Computed values

Calculations on zinc-blende InP in F-43m with AM05 yield a calculated Eg^dir of 0.63 eV. Experiment gives it a band gap of 1.35 eV (300 K).
Calculations on Na2SiO3 in Cmc21 with r2SCANh yield a calculated Eg^dir of 5.84 eV.
With G0W0 from PBE, we obtain for RbTbSe2 in R-3m (on the r2SCAN+rVV10 structure) (remark: 4f levels left out) a calculated Eg^dir of 4.04 eV.
With optB88-vdW, we obtain for Ruddlesden–Popper Sr3Ti2O7 a calculated Eg^dir of 2.20 eV.
With r2SCAN+D4, we obtain for LBO (LiB3O5) a calculated Eg^dir of 7.21 eV. In experiments on LiB3O5 (Pna21), the band gap is 7.75 eV (298 K, direct).
With r2SCAN0, we obtain for scheelite-type BaMoO4 a calculated Eg^dir of 6.86 eV. In the lab, it shows an optical gap of 4.3 eV (scheelite, powder, solid-state synthesis at 900 C, crystallite size 154 nm, UV-Vis absorption).
Calculations on Tl2Te3 in Cc with AM05 yield a calculated Eg^dir of 0.58 eV. Experimentally, Tl2Te3 (C2/c) has a band gap of 0.7 eV (single crystal, conductivity and Hall effect).
Calculations on Mg3Sb2 in P-3m1 (on the r2SCAN+rVV10 structure) with CAM-B3LYP yield a calculated Eg^dir of 4.19 eV.